Calculated properties

Task: estimate the WC result for CdCl2-type cobalt chloride (R-3m, no. 166).
Answer: magnetic moment 1.0 μB/atom

Task: estimate the r2SCAN+rVV10 result for the neutral cadmium self-interstitial (Cd_i) in Mg5ZnCdSe7 (Imm2, no. 44) (28-atom supercell, elemental reference states) (remark: doubtful: it includes the strain energy of another functional's geometry).
Answer: ΔE_f 2.5 eV

Task: estimate the HSE06@PBE result for a substitutional nitrogen impurity at the oxygen site (N_O) (site 2 of 3) in thortveitite-type cadmium pyroarsenate (substitution level 1/21).
Answer: calculated HOMO-LUMO energy gap ΔE_HL 2.079 eV, net magnetic moment of the simulation cell (spin only) 1 μB and maximum atom-resolved spin moment 0.261 μB

Task: estimate the PBE result for a (0001) thin film of Mg3Sn (approximately 10 Å thick, with Cd on the outermost Mg sites) (remark: doubtful).
Answer: D(E) averaged from about 0.2 eV below to about 0.2 eV above E_F 0.344 states/eV per atom

Q: What does LDA give for a two-dimensional (2D) nanosheet of SnGeH (H → F in the outermost H layer) (remark: doubtful: the gap is so narrow that the bands may be crossed or inverted)?
A: The calculated energy band gap is 0.1 eV.

Task: estimate the PBEsol result for a neutral vacancy on the nitrogen sublattice (V_N) (site 4 of 6) in InGa3Al2N6 (P3m1, no. 156) (simulation box of 36 atoms).
Answer: maximum atom-resolved spin moment 0.048 μB

Task: estimate the PBE result for a (001) thin film of titanium (approximately 12 Å thick, with Fe on the outermost Ti sites).
Answer: mean nearest-neighbor separation 2.655 Å, geometric thickness (center to center of the outermost atoms) 9.146 Å and distance from a substituent to the closest unsubstituted atom of the slab 2.555 Å

Q: What does PBEsol give for IrPtPd2Si4 (Pm)?
A: The D(E) averaged from about 0.4 eV below to about 0.4 eV above E_F is 0.232 states/eV per atom, the Voigt–Reuss–Hill shear modulus is 83.27 GPa, the VRH Young's modulus is 218.5 GPa and the Hill-averaged Poisson ratio is 0.312.

Task: estimate the vdW-DF2 result for Ag substituting for Zn (site 2 of 3) in 6H-ZnS (P63mc) (1 in 18) (remark: doubtful).
Answer: net magnetic moment of the simulation cell (spin only) 0.054 μB and maximum atom-resolved spin moment 0.012 μB

Q: What does EAM (force field) give for gold (Fm-3m, no. 225)?
A: The atomic volume is 17 A^3/atom.
In the lab, Au (Fm-3m) shows a volume of 16.96 Å³/atom (diffraction).

Q: What does PBEsol give for Sc4InAl2GaN8 (P2/m, no. 10)?
A: The a-axis lattice constant is 5.380 Å, the length of lattice vector b is 3.085 Å and the c lattice constant is 10.26 Å.

Task: estimate the PBEsol result for a sheet of TiSSe (remark: doubtful).
Answer: D(E) averaged from about 0.4 eV below to about 0.4 eV above E_F 0.241 states/eV per atom

Task: estimate the PBEsol result for the (010) surface of tantalum pentoxide (Pmmn, no. 59) (19.5 Å thick).
Answer: surface energy σ 0.7 J m-2

Q: What does PBE give for a neutral vacancy on the niobium sublattice (V_Nb) in NbWSSe3 (P3m1, no. 156) (simulation box of 24 atoms)?
A: The D(E) averaged from about 0.4 eV below to about 0.4 eV above E_F is 0.297 states/eV per atom.

Q: What does PBEsol give for S substituting for Sb in Ca3NSb (Pm-3m) (1 in 7)?
A: The energy of substitution is 0.1 eV.

Task: estimate the rev-vdW-DF2 result for the (100) surface of antiferrodistortive strontium titanate (11.0 Å thick).
Answer: calculated energy band gap 2.5 eV
In experiments on bulk SrTiO3 (perovskite, I4/mcm), the band gap is 3.26 eV (single crystal, 3 K, optical absorption).

Task: estimate the PBEsol result for the (010) surface of Fe3Ni2 (Fmmm) (7.5 Å film).
Answer: work function 4.8 eV

Task: estimate the PBEsol result for Pt3Au2Ag (Amm2, no. 38).
Answer: D(E) averaged from about 0.2 eV below to about 0.2 eV above E_F 0.467 states/eV per atom, Voigt–Reuss–Hill shear modulus 60.26 GPa and VRH Young's modulus 165.4 GPa

Task: estimate the WC result for the (11-20) surface of Li4Mg2AuGa (R3m, no. 160) (4.6 Å thick).
Answer: work function 2.8 eV

Q: What does r2SCAN give for Ge3Si7C2 (Cm)?
A: The D(E) averaged from about 0.4 eV below to about 0.4 eV above E_F is 0.054 states/eV per atom.

Task: estimate the PBEsol result for Al4N3F3 (C2, no. 5) (remark: doubtful: it includes the strain energy of another functional's geometry).
Answer: heat of formation -2.0 eV per atom

Q: What does LDA give for the (11-20) surface of wurtzite GaSb (P63mc) (12.9 Å film) (remark: doubtful: it includes the strain energy of another functional's geometry)?
A: The surface energy σ is 0.6 J m-2.

Q: What does LDA give for a substitutional bromine impurity at the selenium site (Br_Se) in Li3PSeS3 (Cm, no. 8) (substitution level 1/8)?
A: The calculated largest spacing between adjacent energy levels near the Fermi level is 1.006 eV and the calculated HOMO-LUMO energy gap ΔE_HL is 0.391 eV.

Task: estimate the r2SCAN result for Mo3Al (Immm).
Answer: D(E) averaged from about 0.4 eV below to about 0.4 eV above E_F 0.671 states/eV per atom